Computed values

RPBE run on tetragonal N₃Nb₄, (1 0 0) surface finished: adsorption energy of O by RPBE = -1.282 eV
DFT (PBEsol) run on AuCa₇O₁₆ (space group P1), (1 0 0) surface finished: surface energy = 0.48 J/m²
DFT (r2SCAN) run on Fe3Ge (space group Pm-3m) finished: volume = 12.3 Å³ per atom [expt.: Fe3Ge (P63/mmc): volume = 12.21 Å³/atom (diffraction)]
RPA on RPBE's orbitals, for r2SCAN's lowest face run on YB₆ (yttrium hexaboride) (space group Pm-3m) finished: surface energy by the RPA = 1.56 J/m²
DFT (r2SCAN) run on Y6Bi17NiO36 (space group P1) finished: largest atomic moment = 1.89 μB
DFT (r2SCAN) run on GaNdTe₂ (space group P2₁/m) finished: volume = 28.8 Å³ per atom
DD-RSH-CAM with spin-orbit coupling run on Ca2Cd2P3 (space group C2/m) finished: computed band gap = 1.22 eV
DFT (r2SCAN) run on B₄Co₄MgSc (space group P2₁/m) finished: net moment = 0.00 μB per atom
r2SCAN (on a learned potential's structures, which DFT didn't relax again where its forces were small, with any size correction from that potential's own relaxations) run on O₁₂UY₆ (space group R-3) (remark: here with no correction for the supercell's size) finished: migration barrier for O by vacancies in all three directions = 1.16 eV
the study of a defect in HSE06 (with r2SCAN+rVV10's lattice and size correction) run on GeSSe (space group P2₁/c), Cl-for-S substitution (Cl_S) finished: defect's donor level by HSE06, below the conduction-band bottom = 0.93 eV, defect's acceptor level by HSE06, above the valence-band top = 2.01 eV, defect's deepest level by HSE06, from the nearer band edge = 0.93 eV
r2SCAN+rVV10 run on LaTe₄Y₂ (space group Cmcm), (1 3 0) surface finished: work function = 3.17 eV
DFT (r2SCAN) run on Nb₄Re (space group R-3m), (10-11) surface finished: surface energy = 2.95 J/m²
DFT (r2SCAN) run on YRhGe (space group Pnma), (101) surface (remark: on (101), nearest to Y) finished: barrier to splitting adsorbed H2 in r2SCAN = 0.09 eV, transition-state energy for splitting H2 in r2SCAN = -0.09 eV
DFT (r2SCAN) run on Ba2TiO4 (space group P21/c), neutral Ti vacancy finished: change of the net moment by a vacancy = 0.00 μB
hybrid DFT (HSE06) run on Mg₂STe (space group I-42d) finished: computed least direct gap = 3.40 eV
r2SCAN+rVV10 run on Bi₂Ni (space group C2/m) finished: elongation of the equilibrium shape = 2.07, flatness of the equilibrium shape = 1.134, share of the equilibrium shape on its main form of face = 27 %, mean surface energy of the equilibrium shape = 0.51 J/m², formation energy of a 5 nm particle = 0.105 eV per atom, sphericity of the equilibrium shape = 0.86
DFT (r2SCAN) run on MnN₃Na₃Sr (space group R-3) finished: bulk modulus = 60 GPa
DFT (r2SCAN) run on B₂C₂Mo₃Ta (space group Amm2), (0 0 1) surface finished: adsorption energy of N by r2SCAN = -0.05 eV
r2SCAN+rVV10 run on Ta₅W₃ (space group P4/mmm), (1 1 3) surface finished: surface energy = 3.59 J/m²
DFT (r2SCAN) run on Al₂C₃Ti₅ MAX phase, dilute F solute finished: heat of solution of F on C's site = -3.80 eV, heat of solution of F on C's site at saturation = 1.10 eV, change of volume by one atom of F on C's site = -0.6 Å³
HSE06 with spin-orbit coupling where it matters, averaged at 300 K, over all directions run on AlCu₂InSe₄ (space group I-4) finished: mean hole mass in HSE06 = 0.95 mₑ
DFT (r2SCAN) run on Ba₂₄MnO₄₀Sn₇ (space group I-4) finished: density = 5.87 g/cm³, energy above competing phases = 86 meV/atom, cohesive energy = 5.18 eV/atom
r2SCAN+rVV10 run on NiAs-type zirconium monotelluride finished: density = 7.62 g/cm³, energy above competing phases = 81 meV/atom, cohesive energy = 5.24 eV/atom, states at Fermi level = 0.36 per eV per atom
the study of a defect (r2SCAN+rVV10, along one configuration coordinate) run on MgCd3Te4 (space group Amm2), Sb on Te's site finished: defect's Huang-Rhys factor = 16.3, room-temperature width of the acceptor's emission band = 0.30 eV